DFT results

cubic RuGe (space group P213), at the lattice parameters of NiGe / GGA-PBE / calculated smallest direct gap: 0.260 eV; vs lab value: unstrained RuGe (B20 cubic, P213): band gap = 0.15 eV (ceramic, electrical resistivity)
tetragonal ordered Ga0.4Al0.6P (space group I-4m2), at a pressure of 3 GPa / GGA-PBE / lowest optical-branch frequency at the BZ center (negative for an imaginary mode): 82.45 cm^-1 / direction-averaged optical dielectric constant: 8.943 / n_avg (long-wavelength limit, mean over directions): 2.990
cubic Cr6Co6C (space group Fd-3m) / GGA-PBE / formation energy: 0.12 eV/atom
Hf2Ti3MoN6 (space group Cm) / GGA-PBEsol / formation energy: -1.64 eV/atom
MnSe (space group P63/mmc) / BLYP / volume per atom: 20.6 Å3/atom; vs lab value: MnSe (P63mc): volume = 24.70 Å³/atom (diffraction)
monoclinic ordered NiGe0.5Si0.5 (space group P21/m), uniaxial ε_[100] = +2.4%, ε⊥ = 0 / GGA-PBEsol / calculated electronic band gap: 0.00 eV
trigonal ordered Si0.5Ge0.5 (space group P-3m1) / HSE / calculated smallest direct gap: 0.798 eV
tetragonal CaPd2As2 (space group I4/mmm) / PET-OMat-S (machine-learned potential) / formation energy: -0.73 eV/atom
orthorhombic ordered WGe0.5Si1.5 (space group Amm2), -0.75% (001) biaxial strain / GGA-PBEsol (remark: doubtful) / near-Fermi-level density of states (DOS, window half-width ≈ 0.2 eV): 0.120 states/eV per atom
trigonal LiAg2H6 (space group P321) / revPBE / near-Fermi-level density of states (DOS, window half-width ≈ 0.2 eV): 0.116 states/eV per atom
monoclinic Zr2TiMoS8 (space group P2/m) / rev-vdW-DF2 / unit-cell parameter a: 6.019 angstrom / lattice constant b: 3.465 angstrom / c-axis length: 11.50 angstrom / ρ: 4.035 g/cc / mean nearest-neighbour distance: 2.463 angstrom / β (conventional cell): 90.17 degrees
rhombohedral La4Zr3O12 (space group R-3) / MACE-MPA-0 (machine-learned potential) / bulk modulus B: 136 GPa